DFT results

Zn2GaBiO6 (R3) / GW (G0W0 from HSE06) / computed band gap 2.32 eV
L12 NbRh3 / DFT (r2SCAN) / volume 14.4 Å³ per atom; vs observed: volume = 14.43 Å³/atom (diffraction)
BeCd3Te4 (Amm2) / DFT (PBEsol) / volume 30.9 Å³ per atom
CsCl-type VRu / PET-OMAD-S (machine-learned potential) / volume 13.1 Å³ per atom; vs observed: volume = 13.37 Å³/atom (diffraction)
NiPtF6 (R-3) / r²SCANh / magnetic moment 0.25 μB per atom; vs observed: saturation moment per atom = 0.136 μB (LiSbF6 type, 4.2 K, magnetization vs 1/H)
Cs2Rb2AuIBr2 (Cmmm) / PBE0 / computed band gap 4.69 eV
Ag2CuSn (Imm2) / DFT (r2SCAN) / volume 17.3 Å³ per atom
Si4C3Ge (I-42m), -0.8% uniaxial strain along [001] / DFT (r2SCAN) / lattice constant a 4.674 Å / lattice constant c 9.152 Å / density 3.671 g/cm³ / mean distance to the nearest neighbour 1.964 Å / shortest distance from Ge to its first shell of neighbours 2.237 Å / longest distance from Ge to its first shell of neighbours 2.237 Å
CaAg2In (Fm-3m), on the lattice of YAg2In / hybrid DFT (HSE06) (remark: doubtful) / mean Fermi velocity 9.323 10⁵ m/s
InB2P2Sb (P3m1) / HISS / volume 17.9 Å³ per atom
silver indium telluride (AgInTe2) (I-42d) / hybrid DFT (HSE06) / computed smallest direct gap 0.958 eV; vs observed: smallest direct gap = 1.12 eV (300 K, absorption)
AgBiW2O8 (P-1) / DFT (PBEsol) / lowest optical phonon at the zone centre (negative if imaginary) 23.15 cm⁻¹ / mean electronic relative permittivity 6.239 / long-wavelength refractive index (mean over directions) 2.498
LaZnPO (R-3m) / DFT (r2SCAN) / volume 18.5 Å³ per atom
B11 TiAg (P4/nmm) / DFT-LDA / density of states within about 0.2 eV of the Fermi level 0.507 states/eV per atom
Sr2Au2ZnSi5 (Amm2) / HSE12+SOC / density of states within about 0.4 eV of the Fermi level 0.285 states/eV per atom
Al3Ga2As5 (Imm2) / GFN1-xTB (tight binding) / volume 22.6 Å³ per atom
NiGe (I41/amd) / BLYP / computed band gap 0.00 eV
MgZrN2 (R-3m), -1% biaxial strain in the (0001) plane / r²SCAN+rVV10 / energy relative to the unstrained cell 4.048 meV/atom / mean in-plane stress, positive in tension -5.509 GPa
RbScS2 (P-3m1) / DFT (PBEsol) / computed smallest direct gap 2.002 eV
KLuO2 (P6_3/mmc) / DFT (PBEsol) / electron effective mass 0.39 electron masses
ScZrSi4 (F-43m) / DFT (PBEsol) (remark: without LO-TO splitting) / highest zone-center phonon 420 cm⁻¹
KLi2Bi (R-3m) / PET-OMAD-S+D3(BJ) (machine-learned potential) / volume 25.7 Å³ per atom
KAlPH (P6_3mc) / DFT (r2SCAN) / electron effective mass 0.42 electron masses
RhNi2Co3 (P4/mmm) / hybrid DFT (HSE06) (remark: doubtful: it relaxed to a cell whose proportions differ from the given one's by over 8%) / computed band gap 0.00 eV
MnCo3Ni (Cm) / PBEsol+DMFT / largest lasting moment of a d shell in the paramagnet 1.887 μB / largest instantaneous moment of a d shell 2.689 μB / mass enhancement of the quasiparticles 2.360
Pd3PtS8 (P-3m1) / DFT-LDA (remark: doubtful: it includes the strain energy of another functional's geometry) / energy of mixing from PdS2 and PtS2 in the P-3m1 structure 6.555 meV/atom
zirconium ditelluride (ZrTe2) (R-3m) / TM / density of states within about 0.2 eV of the Fermi level 0.277 states/eV per atom / mean Fermi velocity 4.470 10⁵ m/s
Sc2SbSe (R3m) / PET-MAD-S 1.6 (machine-learned potential) / elastic constant C44 43.38 GPa / Poisson's ratio (Hill average) 0.261 / longitudinal speed of sound in a polycrystal 5.001 km/s / transverse speed of sound in a polycrystal 2.843 km/s / elastic Debye temperature 328.6 K
MgSc2Ru (P4/mmm), on the lattice of MgSc2Zr / hybrid DFT (HSE06) / density of states within about 0.2 eV of the Fermi level 0.306 states/eV per atom / mean Fermi velocity 5.093 10⁵ m/s
In3GaP4 (P-43m) / DFT (PBEsol) (remark: doubtful) / mean lattice thermal conductivity at 300 K with a single isotope of each element 46.48 W/(m K)
Nb6IrPt (Pm-3) / DFT (PBEsol) / longitudinal speed of sound in a polycrystal 5.599 km/s / transverse speed of sound in a polycrystal 2.921 km/s / elastic Debye temperature 380.3 K
InGa2Al2N5 (Imm2) / PET-OMAD-S (machine-learned potential) / formation energy -0.82 eV per atom